{"formula": "MnO2", "sg": "Fddd, No. 70", "experimental value": "MnO2 (pyrolusite, β, P42/mnm): formation enthalpy -520.03 kJ/mol", "xc": "DFT (r2SCAN)", "formation energy from the elements [eV per atom]": -1.92}
{"formula": "Ba3SrTa2O9", "sg": "P321", "experimental value": "Ba3SrTa2O9 (P63/mmc): volume 16.34 Å³/atom (diffraction)", "xc": "DFT (r2SCAN)", "cell volume per atom [Å³/atom]": 16.4}